DFT results

| compound | space group | case | functional | remark | result | measured |
|---|---|---|---|---|---|---|
| anti-Ruddlesden-Popper Ba4Sb2O | I4/mmm | - | DFT (PBEsol) | - | formation energy per atom -1.7 eV/atom | - |
| Al2SeS | R3m | - | PBE+D3(BJ) | doubtful | mean atomic volume 23 Å3/atom | - |
| Y2RhZn | P4/mmm | -1.5% (001) biaxial strain | DFT (r2SCAN) | doubtful | average Fermi velocity 4.224 10⁵ m/s | - |
| Ti4NbN5 | C2/m | +1.5% (100) biaxial strain | DFT (PBE) | - | maximum first-shell Nb–neighbour separation r_max 2.206 angstrom; strain along the (100) plane normal -1.039 % | - |
| MnPtGe | P63/mmc | spins ferromagnetic | DFT (LDA) | - | magnetic moment per atom 1.2 Bohr magnetons per atom | MnPtGe (P-62c): saturation moment per atom = 1.1 μB (powder, 1.8 K, SQUID magnetometry) |
| MnRhB2P2 | Pm | - | PET-OMat-S (machine-learned potential) | - | minimum optical phonon frequency ω_min at the Γ point (imaginary modes negative) 157.4 1/cm | - |
| hcp Al | P63/mmc | - | DFT (PBEsol) | - | mean atomic volume 16 Å3/atom | Al (Fm-3m): volume = 16.41 Å³/atom (diffraction) |
| Co3PtNi8 | C2/m | - | DFT (PBEsol) | - | formation energy per atom 0.0 eV/atom | - |
| Au2Cu | P-3m1 | +1.5% biaxial strain in the (0001) plane, other dimensions held | DFT (PBE) | - | mean distance to the closest neighbouring atom 2.698 angstrom; shortest Au nearest-neighbour distance 2.698 angstrom; maximum first-shell Au–neighbour separation r_max 3.018 angstrom | - |
| Ca2LaMn4O8 | Amm2 | - | DFT (r2SCAN) | - | magnetic moment per atom 0.6 Bohr magnetons per atom | - |
| HgTe | P63/mmc | - | DFT (PBE) | - | mean atomic volume 38 Å3/atom | HgTe (F-43m): volume = 33.85 Å³/atom (diffraction) |
| SnSi2 | P-3m1 | - | DFT (LDA) | - | mean atomic volume 23 Å3/atom | - |